Simulation summary

In3GaNAs3 [Pm]
functional: DFT (PBE)
formation energy: -0.1 eV per atom

MnZnCo4O8 [F-43m]
functional: PBE+U
formation energy: -1.5 eV per atom

TaNb2VO10 [P4mm]
functional: PW91
remark: doubtful: it includes the strain energy of another functional's geometry
formation energy: -2.5 eV per atom

MgB2I8 [P-3m1]
functional: PBE+D3(BJ)
formation energy: -0.4 eV per atom

WMo7Ir5Pt3 [Pm]
functional: DFT (PBEsol)
formation energy: -0.4 eV per atom

KScSn2O6 [Amm2]
functional: r2SCAN+rVV10
remark: doubtful: it includes the strain energy of another functional's geometry
formation energy: -2.3 eV per atom

monoclinic NiWO4
functional: DFT (PBEsol)
remark: doubtful: it includes the strain energy of another functional's geometry
formation energy: -1.7 eV per atom
measured: formation enthalpy -1128 kJ/mol (298 K)

TiNb [R-3m]
functional: DFT (PBE)
formation energy: 0.2 eV per atom

Cd2Si2As3I3 [Cm]
functional: r2SCAN meta-GGA
remark: doubtful: it includes the strain energy of another functional's geometry
formation energy: -0.1 eV per atom

Al2Te3 [Cc]
functional: DFT (PBEsol)
formation energy: -0.4 eV per atom
measured: Al2Te3 (phase not stated): formation enthalpy -78 kcal/mol (298 K, combustion microbomb calorimetry)

CuZnW2O8 [P2]
functional: DFT (PBEsol)
formation energy: -1.8 eV per atom

Cu3Au-type Ag3Au
functional: r2SCAN meta-GGA
formation energy: -0.1 eV per atom

ordered MoSe1.5Te0.5 [Imm2]
functional: PBE+D3(BJ)
formation energy: -0.6 eV per atom

AgNiAsCl [R3m]
functional: DFT-LDA
formation energy: -0.2 eV per atom

In2Hf2O7 [C2/m]
functional: DFT (PBE)
formation energy: -2.5 eV per atom

InGa2AlO6 [R3]
functional: MACE-MPA-0 (machine-learned potential)
formation energy: -2.2 eV per atom

TeMoO6 [P4mm]
functional: WC
formation energy: -1.1 eV per atom

Sc2La [Fd-3m]
functional: DFT (PBE)
formation energy: 0.3 eV per atom

M-YTaO4
functional: DFT (PBEsol)
formation energy: -3.3 eV per atom
measured: formation enthalpy -2067 kJ/mol (powder, 298 K, oxide melt solution calorimetry)

Cu3Zn3OS5 [P3m1]
functional: PBE+D3(BJ)
formation energy: -0.4 eV per atom

CdSnBr4 [C2/m]
functional: rev-vdW-DF2
formation energy: -1.0 eV per atom

GaPb3 [Fm-3m]
functional: DFT (PBEsol)
formation energy: 0.1 eV per atom

Nb5C2N3 [C2/m]
functional: PET-OMat-S (machine-learned potential)
formation energy: -0.8 eV per atom

InAlPAs [Pmn21]
functional: PET-OMat-S (machine-learned potential)
formation energy: -0.4 eV per atom